Simulation summary

According to PW91, Cd4ZnSe5 [Cm] has a formation energy of -0.6 eV/atom.
According to rev-vdW-DF2, GeBi2Se2Te2 [R3m] has a formation energy of -0.3 eV/atom.
At the r²SCAN level, Ir2Al9 [P21/c] (remark: doubtful: it includes the strain energy of another functional's geometry) shows a formation energy of -0.5 eV/atom.
According to r²SCAN, cubic gallium monophosphide has a formation energy of -0.5 eV/atom. In experiments on it, the formation enthalpy is -100.2 kJ/mol (zincblende, 298 K).
According to LDA, SnGeBi4Se8 [Cm] (remark: doubtful: it includes the strain energy of another functional's geometry) has a formation energy of -0.4 eV/atom.
According to PET-MAD-S 1.6+D3(BJ) (machine-learned potential), ordered AlAs0.75P0.25 [P-43m] has a formation energy of -0.6 eV/atom.
At the GGA-PBEsol level, ordered ZnTe0.25Se0.75 [P-43m] shows a formation energy of -0.6 eV/atom.
At the r²SCAN level, MgCo6Si5Ge [P-6m2] shows a formation energy of -0.3 eV/atom.
According to RPBE, K2PtH4 [I4/mmm] (remark: doubtful: it includes the strain energy of another functional's geometry) has a formation energy of -0.4 eV/atom.
According to PET-OMat-S (machine-learned potential), ordered Cd0.75Hg0.25Te [Cm] has a formation energy of -0.4 eV/atom.
According to PET-OMAD-S+D3(BJ) (machine-learned potential), Bi2Sb2SSe5 [Pm] has a formation energy of -0.3 eV/atom.
According to SevenNet-0+D3(BJ) (machine-learned potential), SrCaTi2O6 [Fm-3m] has a formation energy of -3.2 eV/atom.
At the GGA-PBEsol level, 1T-platinum ditelluride (remark: doubtful: it includes the strain energy of another functional's geometry) shows a formation energy of -0.4 eV/atom. When PtTe2 (P-3m1) is measured, the formation enthalpy is -81 kJ/mol (powder, 298.15 K, calorimetry).
According to LAK, LaYZr2O7 [Imma] (remark: doubtful: it includes the strain energy of another functional's geometry) has a formation energy of -3.9 eV/atom.
According to PBE+D3, ordered In0.5Ga0.5Sb [P3m1] (remark: doubtful: it includes the strain energy of another functional's geometry) has a formation energy of -0.1 eV/atom.
At the GGA-PBE level, CdMg2Zn2O5 [Cm] shows a formation energy of -1.8 eV/atom.
At the RPBE level, B2 PdAl [Pm-3m] shows a formation energy of -0.8 eV/atom. In experiments on PdAl (phase not stated), the formation enthalpy is -180 kJ/mol.
According to PBE+D3(BJ), ZrPbPBr [Pmn21] has a formation energy of -0.8 eV/atom.
At the r²SCAN level, a sheet of HfTiS4 [P2/m] (1 layer) (remark: doubtful: it includes the strain energy of another functional's geometry) shows a formation energy of -1.6 eV/atom.
At the r2SCAN+rVV10 level, a sheet of TaWMo2S8 [Cm] (1 layer) (remark: doubtful: it includes the strain energy of another functional's geometry) shows a formation energy of -1.0 eV/atom.
At the PBE+D3(BJ) level, La4Al3GaO12 [R-3] (remark: doubtful: it includes the strain energy of another functional's geometry) shows a formation energy of -3.3 eV/atom.
According to GGA-PBEsol, InGaAl4P6 [C222] has a formation energy of -0.5 eV/atom.
At the r2SCAN+rVV10 level, ordered Ta0.25Nb0.75P [C2] (remark: doubtful: it includes the strain energy of another functional's geometry) shows a formation energy of -1.1 eV/atom.
At the PET-OMat-S (machine-learned potential) level, a nanosheet of Mg3CuCl8 [P2/m] (1L) (remark: doubtful: it includes the strain energy of another functional's geometry) shows a formation energy of -1.7 eV/atom.